Calculated properties

Task: estimate the r²SCAN result for monoclinic Ba2GeSe4 (P21/m).
Answer: electron effective mass 0.43 m_e

Experiment gives C26H8Br2F14N2O4 (P-1) at ambient pressure a volume of 11.57 Å³/atom (100 K, diffraction).
Task: estimate the HSE06+D3 result for triclinic C26H8Br2F14N2O4 (P-1) (at 2 GPa).
Answer: volume 10.4 Å³/atom

Task: estimate the PET-OMat-S (machine-learned potential) result for cubic Y2PdAg (Fm-3m).
Answer: bulk modulus 76 GPa

Q: What does HSE give for orthorhombic Y5ScIn2O2 (Amm2)?
A: The density of states within about 0.2 eV of the Fermi level is 0.524 states/eV per atom.

Task: estimate the PET-OMat-S (machine-learned potential) result for orthorhombic Ni5Sn (Cmmm) (under biaxial strain of +2% in the (001) plane).
Answer: energy relative to the unstrained cell 5.493 meV/atom and mean in-plane stress, positive in tension 3.460 GPa

Q: What does SCAN give for rhombohedral Ir3Te2 (R32)?
A: The formation energy is 0.16 eV/atom.

Q: What does GGA-PBE give for PrNi3Ge2 (P6/mmm)?
A: The formation energy is -0.48 eV/atom.

Task: estimate the r²SCAN result for Ni3In2Bi (P63/mmc).
Answer: calculated band gap 0.00 eV

Task: estimate the M06-SX result for monoclinic Se2Te (C2) (remark: doubtful).
Answer: hole mass (harmonic mean over directions) 0.326 m_e

Q: What does SCAN+rVV10 give for a two-dimensional structure of Sn4Se3Te (+2.25% in-plane biaxial strain)?
A: The electron effective mass is 0.19 m_e.

Q: What does BEEF-vdW give for triclinic Au2C3S3 (P-1) (remark: doubtful: it includes the strain energy of another functional's geometry)?
A: The formation energy is 0.09 eV/atom.

Task: estimate the r²SCAN result for Ta3Ni4 (I4/mmm) (+0.8% biaxial strain in the (110) plane).
Answer: lattice constant a 3.146 Å, lattice constant c 19.54 Å, density 13.36 g/cm³, mean distance to the nearest neighbour 2.568 Å, shortest distance from Ta to its first shell of neighbours 2.568 Å and longest distance from Ta to its first shell of neighbours 3.171 Å